Computed values

| Crystal | Space group | System | observed | Method | Remark | Result |
|---|---|---|---|---|---|---|
| 21R-SiC | - | biaxially strained by +1% in the (0001) plane | unstrained SiC (6H, P63mc): hole mass = 1 m_e | RPBE | - | hole mass (harmonic mean over directions) 0.635 m_e |
| ZnHgS2 | No. 186 | P = 3 GPa | - | PBE+U | - | hole mass (harmonic mean over directions) 0.262 m_e |
| Sn2O3H2 | No. 148 | - | - | rev-vdW-DF2 | doubtful: the cells may differ in a second way, such as a distortion that only some of them made, so their differences needn't come from the stated change | hole mass (harmonic mean over directions) 1.534 m_e |
| GeHfO3 | No. 221 | P = 3 GPa | - | GGA-PBE | doubtful | hole mass (harmonic mean over directions) 1.557 m_e |
| Al3InN4 | No. 156 | P = 8 GPa | - | r²SCAN+D3(BJ)-ATM | - | hole mass (harmonic mean over directions) 0.785 m_e |
| GaInO3 | No. 8 | -1.2% axial strain in the [010] direction | - | r2SCAN meta-GGA | - | hole mass (harmonic mean over directions) 4.110 m_e |
| GaInP2 | No. 8 | P = 1 GPa | - | GGA-PBEsol | - | hole mass (harmonic mean over directions) 0.177 m_e |
| 3R-MoSSe | No. 160 | biaxially strained by -2% in the (0001) plane | - | GGA-PBE | - | hole mass (harmonic mean over directions) 0.931 m_e |
| AgLiCO3 | No. 9 | - | - | LAK | doubtful | hole mass (harmonic mean over directions) 2.078 m_e |
| CaH12O6Br2 | No. 150 | - | - | GGA-PBEsol | doubtful | hole mass (harmonic mean over directions) 1.310 m_e |
| Y2Mn2O7 | Fd-3m | -1.5% biaxial strain in the (001) plane | - | GGA-PBEsol | doubtful | hole mass (harmonic mean over directions) 1.874 m_e |
| AlIn3O6 | No. 146 | +1.6% biaxial strain in (0001), no Poisson relaxation | - | DFT-LDA | doubtful | hole mass (harmonic mean over directions) 1.814 m_e |
| AlGaO3 | No. 8 | biaxially strained by +3% in the (100) plane | - | GGA-PBEsol | - | hole mass (harmonic mean over directions) 3.687 m_e; energy relative to the unstrained cell 14.01 meV/atom; mean in-plane stress, positive in tension 7.502 GPa |
| Al2PAs | R3m | - | - | GGA-PBE | - | hole mass (harmonic mean over directions) 0.277 m_e; shear modulus (Hill average) 44.37 GPa; Young's modulus (Hill average) 110.9 GPa; elastic constant C11 141.0 GPa; elastic constant C12 44.62 GPa |
| ZnMg2O3 | No. 164 | biaxially strained by +0.5% in the (11-20) plane | - | PBEsol+D3 | - | hole mass (harmonic mean over directions) 1.066 m_e |
| In4Se3S | No. 160 | P = 4 GPa | - | DFT-LDA | - | hole mass (harmonic mean over directions) 0.158 m_e |
| W4S5Te3 | No. 6 | P = 2 GPa | - | PBE+D3(BJ) | doubtful: the gap is so narrow that the bands may be inverted | hole mass (harmonic mean over directions) 1.175 m_e |
| AgLiTe | Pnma | - | - | DFT-LDA | doubtful | hole mass (harmonic mean over directions) 0.367 m_e |
| GeC4Si3 | P3m1 | at 5 GPa | - | GFN1-xTB (tight binding) | - | hole mass (harmonic mean over directions) 0.957 m_e |
| Pt2CsSe3 | No. 166 | biaxially strained by +2% in the (10-10) plane | - | DFT-LDA | - | hole mass (harmonic mean over directions) 0.884 m_e; energy relative to the unstrained cell 3.722 meV/atom; mean in-plane stress, positive in tension 1.124 GPa |
| cubic double perovskite AlSr2SbO6 | - | - | - | LAK | doubtful | hole mass (harmonic mean over directions) 0.990 m_e |
| Ge2ZrSnO6 | No. 225 | - | - | GGA-PBEsol | doubtful | hole mass (harmonic mean over directions) 1.525 m_e |
| PbSnO2 | No. 36 | biaxially strained by +1.5% in the (001) plane | - | rev-vdW-DF2 | - | hole mass (harmonic mean over directions) 1.616 m_e; energy relative to the unstrained cell 2.082 meV/atom; mean in-plane stress, positive in tension 1.381 GPa |
| GeC3O8 | No. 5 | +3% axial strain in the [100] direction | - | GGA-PBEsol | - | hole mass (harmonic mean over directions) 1.986 m_e; energy relative to the unstrained cell 2.848 meV/atom; uniaxial stress, positive in tension 3.822 GPa |
| SnSiO4 | No. 186 | - | - | r2SCAN meta-GGA | doubtful | hole mass (harmonic mean over directions) 2.832 m_e |
| Ta3LiO8 | No. 59 | - | - | GGA-PBE | - | hole mass (harmonic mean over directions) 2.404 m_e |
| TaNO | C2/m | - | - | RPBE | doubtful | hole mass (harmonic mean over directions) 1.131 m_e |
| Sc2LaAlO6 | R3 | at 3 GPa | - | GGA-PBE | - | hole mass (harmonic mean over directions) 2.088 m_e |
| 4H-ZnS | P63mc | +0.75% biaxial strain in the (0001) plane | unstrained ZnS (phase not stated): hole mass = 0.59 m_e | r2SCAN meta-GGA | - | hole mass (harmonic mean over directions) 0.438 m_e |
| BiBa3NaO6 | No. 167 | -2% axial strain in the [1-100] direction | - | DFT-LDA | doubtful | hole mass (harmonic mean over directions) 2.029 m_e |
| cubic PbCsBr3 | No. 221 | biaxially strained by +0.75% in the (001) plane | unstrained PbCsBr3 (Pnma): hole mass = 0.24 m_e (single crystal, angle-resolved photoelectron spectroscopy) | LAK | - | hole mass (harmonic mean over directions) 0.224 m_e; energy relative to the unstrained cell 0.729 meV/atom; mean in-plane stress, positive in tension 0.400 GPa |
| Ge2STe | Cm | -1% biaxial strain in the (001) plane | - | GLLB-SC | - | hole mass (harmonic mean over directions) 0.376 m_e |